Simulation summary

At the PET-OMat-S (machine-learned potential) level, Mn2CoIn in #216 shows an average volume per atom of 14.5 Å^3/atom.
At the r2SCAN level, Ag3Bi2 in #12 shows an average volume per atom of 23.4 Å^3/atom.
According to r2SCAN, In3Ga2BSb6 in #156 ((11-20) in-plane biaxial strain of -2%) has an average volume per atom of 29.5 Å^3/atom.
At the PET-MAD-S 1.6 (machine-learned potential) level, Ag3InGa2Se6 in #12 (uniaxially strained by +1.5% along [100]) shows an average volume per atom of 21.1 Å^3/atom.
According to r2SCAN, HfZrMo4O16 in #5 ((001) in-plane biaxial strain of +0.5%) has an average volume per atom of 13.0 Å^3/atom.
According to PBEsol, Pt9LiAg2 in #164 ((0001) in-plane biaxial strain of +0.8%) has an average volume per atom of 15.0 Å^3/atom.
According to SevenNet-l3i5 (machine-learned potential), ScV2 in #191 has an average volume per atom of 16.7 Å^3/atom.
At the rev-vdW-DF2 level, InS2 in #164 shows an average volume per atom of 21.2 Å^3/atom.
At the LDA level, BiF3 in #63 shows an average volume per atom of 12.9 Å^3/atom. Experimentally, BiF3 (Fm-3m) has a volume of 12.09 Å³/atom (295 K, diffraction).
At the PBEsol level, In2Al6Sb5As3 in #156 ((0001) in-plane biaxial strain of -0.5%) shows an average volume per atom of 27.9 Å^3/atom.
According to HSEsol, SiN in Pnnm (at 8 GPa) has an average volume per atom of 11.6 Å^3/atom.
According to HSE06, CaCu2O3 in Cmmm has an average volume per atom of 12.0 Å^3/atom.
At the PBEsol level, PtAg2CuSn2 in #71 shows an average volume per atom of 18.3 Å^3/atom.
At the PBEsol level, Mg4In3Cd in #123 shows an average volume per atom of 21.8 Å^3/atom.
At the HSE06 level, Nb5Si3 in #140 shows an average volume per atom of 15.9 Å^3/atom. Measurements on Nb5Si3 (I4/mcm) find a volume of 15.91 Å³/atom (diffraction).
According to PET-MAD-S 1.6+D3(BJ) (machine-learned potential), C3H9ClSi in P21/m has an average volume per atom of 10.7 Å^3/atom. Measurements on C3H9ClSi (P21/m) find a volume of 11.72 Å³/atom (157 K, diffraction).
According to HSE06+D3, α-CF4 in C2/c (+0.5% biaxial strain in the (001) plane) has an average volume per atom of 13.5 Å^3/atom. Measurements on unstrained CF4 (C2/c) find a volume of 13.32 Å³/atom (diffraction).
According to MACE-MPA-0 (machine-learned potential), Mg2ZnGeO4 in #12 has an average volume per atom of 10.8 Å^3/atom.
According to PBEsol, ThSnS3 in P21/m has an average volume per atom of 24.1 Å^3/atom.
According to r2SCAN, CdMg2ZnS4 in P3m1 (P3m1 order with 10% unlike pairs) has an average volume per atom of 22.5 Å^3/atom.
At the r2SCAN level, LiO2 in #205 (external pressure of 2.5 GPa) shows an average volume per atom of 8.7 Å^3/atom. When LiO2 (Fm-3m) at ambient pressure is measured, the volume is 8.59 Å³/atom (diffraction).
According to r2SCAN, Cs4RbLiO2Se in #123 has an average volume per atom of 35.2 Å^3/atom.
According to r2SCAN+D3(BJ), C16H4F6P2Se2 in #2 (external pressure of 3 GPa) (remark: doubtful: the cell isn't fully relaxed) has an average volume per atom of 11.0 Å^3/atom.
According to MACE-MPA-0 (machine-learned potential), cubic SrRuO3 has an average volume per atom of 12.6 Å^3/atom. As measured, SrRuO3 (Pnma) has a volume of 12.08 Å³/atom (diffraction).